Rb5LiSOTe [#99] was studied in r2SCAN meta-GGA, where its static dielectric constant equals 7.7.
Within GGA-PBEsol, BaInSiH [#156] (remark: without LO-TO splitting) is found to have a highest zone-center phonon frequency of 947 cm-1.
SrSn4Se5 [#71] (-1% [010] uniaxial strain) was studied in r2SCAN meta-GGA, where its energy relative to the unstrained cell equals 1.157 meV/atom and its uniaxial stress, positive in tension equals -1.341 GPa.
Within r2SCAN meta-GGA, K3HF2 [#71] is found to have a mean electron effective mass of 1.04 m_e.
LaTiPt2Zn [I-4m2] (+1.5% biaxial strain in the (100) plane) was studied in r2SCAN meta-GGA, where its density of states within about 0.2 eV of the Fermi level equals 0.960 states/eV per atom, its energy relative to the unstrained cell equals 1.398 meV/atom and its mean in-plane stress, positive in tension equals 0.984 GPa.
PtS [P42/mmc] was studied in r2SCAN meta-GGA, where its volume equals 18.7 Å³/atom. Experimentally, PtS (P42/mmc) has a volume of 18.36 Å³/atom (diffraction).
n = 3 Ruddlesden–Popper Sr4Ti3O10 (under biaxial strain of -1.6% in the (110) plane) was studied in r2SCAN meta-GGA, where its energy relative to the unstrained cell equals 7.080 meV/atom and its mean in-plane stress, positive in tension equals -5.780 GPa.
Within r2SCAN+D3(BJ), Ca3At4I2 [#2] (remark: doubtful) is found to have a mean electron effective mass of 0.71 m_e.
Mo3SSe2Te3 [#156] was studied in rVV10, where its density equals 6.796 g/cm³, its mean distance to the nearest neighbour equals 2.620 Å, its lattice constant a equals 3.436 Å, its lattice constant c equals 20.57 Å and its mean distance from the Mo site to its 6 nearest neighbours equals 2.665 Å.
Within GGA-PBEsol, ordered Cd0.5Hg0.5SnS [#6] is found to have a computed band gap of 0.00 eV.
SiGe [P-6m2] (+1.2% shear strain between [0001] and [11-20]) was studied in Tersoff (force field) (remark: without LO-TO splitting), where its highest zone-center phonon frequency equals 503 cm-1. In the lab, Si0.5Ge0.5 (diamond-type random alloy, Fd-3m) shows a highest zone-centre phonon of 490 cm⁻¹ (film, 300 K, Raman scattering).
Within SevenNet-0 (machine-learned potential), ordered PbSi0.25Ge0.75 [#156] (under biaxial strain of -2.25% in the (10-10) plane) is found to have a volume of 33.3 Å³/atom.